Simulation summary

Within r2SCAN, RbS2Y (P-3m1) is found to have a volume of 27.7 Å³/atom. In experiments on RbS2Y (R-3m), the volume is 26.95 Å³/atom (302 K, diffraction).